Simulation summary

* tripotassium phosphide [No. 194], +5.4% shear strain between [1-100] and [0001]: DFT (PBE) (remark: doubtful: the gap is so narrow that the bands may be inverted) CBM effective mass 0.11 m₀
* Fe3Pt2Co3 [P-4m2]: LAK D(E) averaged from about 0.2 eV below to about 0.2 eV above EF 0.625 states/eV per atom, spin polarization around the Fermi energy -63.78 %, maximum local spin moment 3.202 Bohr magnetons
* TaO2, sheet: DFT (PBE) mean nearest-neighbour distance 2.088 Å, out-of-plane distance between the outermost atoms 2.369 Å, cell length a 2.978 Å, average distance from the Ta site to its 6 nearest neighbors 2.088 Å
* Y4As2Te3 [No. 187]: MACE-MPA-0+D3(BJ) (machine-learned potential) (remark: without LO-TO splitting) maximum zone-center phonon frequency (no LO-TO splitting) 212 cm-1
* gallium(III) antimonide-I: DFT (PBE) volume per atom 30.3 Å3/atom
* Li2MgSn [No. 225], on the lattice of Li2MgPb: PBE+SOC computed band gap 0.00 eV
* Sr3Mn2O8 [No. 166]: PBEsol+U CBM effective mass 1.63 m₀
* YInAlN3 [C2/m]: vdW-DF2 formation energy -0.94 eV per atom
* Ti4Si3Ge [No. 10]: DFT (LDA) (remark: doubtful: it includes the strain energy of another functional's geometry) formation energy -0.58 eV per atom
* GaBAs2 [No. 115], on the lattice of GaBP2: DFT (LDA) D(E) averaged from about 0.2 eV below to about 0.2 eV above EF 0.016 states/eV per atom
* InGaS2 [No. 187]: r²SCAN+rVV10 hole conductivity effective mass (directional harmonic mean) 0.462 m₀
* K [Im-3m]: DFT (PBEsol) (remark: doubtful) volume per atom 68.9 Å3/atom; vs measured: volume = 72.23 Å³/atom (78 K, diffraction)
* GaB5P3As3 [No. 156], +0.5% uniaxial strain along [0001]: AM05 computed band gap 0.00 eV
* HfTiS4 [No. 65]: PET-OMAD-S (machine-learned potential) volume per atom 20.5 Å3/atom
* CaGe2 [P6/mmm]: DFT (PBE) D(E) averaged from about 0.2 eV below to about 0.2 eV above EF 0.382 states/eV per atom, average band velocity magnitude at EF 7.884 10⁵ m/s
* Co3Ni4Sn4 [No. 156]: MACE-MPA-0 (machine-learned potential) C44 28.55 GPa, polycrystalline Poisson's ratio ν (Hill average) 0.386, isotropic aggregate VP 4.560 km s⁻¹, isotropic aggregate VS 1.964 km s⁻¹, θD from elastic constants 270.3 K